Simulation summary

| crystal | space group | case | method | remark | result | experiment |
|---|---|---|---|---|---|---|
| Rb3LaF6 | C2/m, #12 | - | DFT (r2SCAN) | - | volume 23 Å^3/atom | - |
| RaAuSeF | P4/nmm, #129 | -1.5% (110) biaxial strain, out-of-plane dimension fixed | hybrid DFT (HSE06) | - | mean distance to the closest neighbouring atom 2.730 angstrom; shortest Ra nearest-neighbour distance 2.710 angstrom; longest Ra–neighbour distance in the first coordination sphere 2.710 angstrom | - |
| CsPbI3 | R-3c | - | DFT (r2SCAN) | - | volume 50 Å^3/atom | CsPbI3 (Pnma): volume = 47.46 Å³/atom (295 K, diffraction) |
| Ag5Pt | Pmmm, #47 | - | hybrid DFT (HSE06) | - | volume 17 Å^3/atom | - |
| BaCdOSe | P63mc, #186 | +1.5% (0001) biaxial strain, out-of-plane dimension fixed | DD-PBE0 | - | calculated Eg 2.8 eV | - |
| Sn3H12GaN | R3m, #160 | - | rVV10 | doubtful: the cell is unstable against strain in DFT | C11 12.04 GPa; C12 9.06 GPa; C13 7.10 GPa; C33 18.58 GPa; C44 2.68 GPa | - |
| Y2AgSi | Fm-3m, #225 | - | DFT (PBEsol) | - | formation energy -0.5 eV atom⁻¹ | - |
| MgZrRhCu | F-43m, #216 | - | DFT (PBEsol) | - | volume 16 Å^3/atom | - |
| V2In | I4/mmm, #139 | - | DFT (r2SCAN) | - | electron-phonon resistivity at 300 K 16 uOhm cm | - |
| CuNb2Sb3 | P-4m2, #115 | uniaxial strain ∥ [001]: -1.5% | r²SCAN+SOC | - | calculated Eg 0.0 eV | - |
| Sn4P7N | R3, #146 | - | DFT (PBEsol) | - | volume 20 Å^3/atom | - |
| BaSrNi2Si2 | P4mm, #99 | at the lattice parameters of BaCaNi2Si2 | DFT (r2SCAN) | - | N(E) within ~0.2 eV of EF 0.640 states/eV per atom | - |
| Mg2CdZnSe4 | Amm2, #38 | - | DFT (r2SCAN) | - | lowest optical phonon frequency at Γ (imaginary shown as negative) 39.90 cm^-1; orientationally averaged electronic relative permittivity εr,∞ 5.222; n∞ (orientational average) 2.285 | - |
| RbTl2NbSe4 | I-42m, #121 | 1 GPa | r²SCAN+rVV10 | - | volume 31 Å^3/atom | - |
| SrTa2SO5 | Cm | - | DFT (PBEsol) | doubtful | CBM effective mass 1.72 m0 | - |
| In3SbTe2 | I4/mmm, #139 | - | hybrid DFT (HSE06) | - | formation energy -0.3 eV atom⁻¹ | - |
| CsInW2O8 | P-3m1 | - | HSE06+BSE | - | lowest direct exciton binding energy 2.427 eV; lowest dipole-allowed exciton energy 4.614 eV; refractive index at 589 nm including excitonic effects 1.761 | - |
| LaAuS2 | C2/m, #12 | - | DD-PBE0 | - | calculated Eg 2.7 eV | - |
| TiTa3 | P4/nmm, #129 | - | DFT-LDA | - | N(E) within ~0.2 eV of EF 1.630 states/eV per atom | - |
| InGa2AsSb2 | I-4m2, #119 | - | DFT (PBEsol) | - | bulk modulus 52 GPa | - |
| Fr2MoCuI6 | Fm-3m, #225 | 0.5 GPa | PBE0 | not the ground state; without LO-TO splitting | highest Γ-point phonon frequency 175 cm^-1 | - |
| Zr2N2S | I4/mmm | - | hybrid DFT (HSE06) | - | lowest optical phonon frequency at Γ (imaginary shown as negative) 12.48 cm^-1 | - |
| Pd2AgZn | Fm-3m, #225 | 4 GPa | hybrid DFT (HSE06) | - | volume 15 Å^3/atom | - |
| TaTi2W3C3 | P3m1, #156 | - | DFT (r2SCAN) | - | calculated Eg 0.0 eV | - |